Simulation summary

| Compound | Symmetry | System | Theory | Volume [Å³/atom] | lab value |
|---|---|---|---|---|---|
| AgAuI2 | P63/mmc | - | PBEsol | 34.5 | - |
| In3AsO4 | P63 | - | r²SCAN | 19.8 | - |
| TaRh2Zn | I4/mmm | - | PBEsol | 14.3 | - |
| Mg2ZnSSeTe | C2 | - | HSE06 | 26.1 | - |
| CaCuPN | P4/nmm | - | HSE06 | 14.4 | - |
| HfPd3 | Pm-3m | - | optPBE-vdW | 16.2 | HfPd3 (P63/mmc): volume 15.57 Å³/atom (diffraction) |
| Ag2CdGeSeTe3 | Cm | -1% uniaxial strain along [100] | HSE06 | 30.8 | - |
| MgCdSn2Sb4 | I-4 | - | PET-OMat-S (machine-learned potential) | 36.1 | - |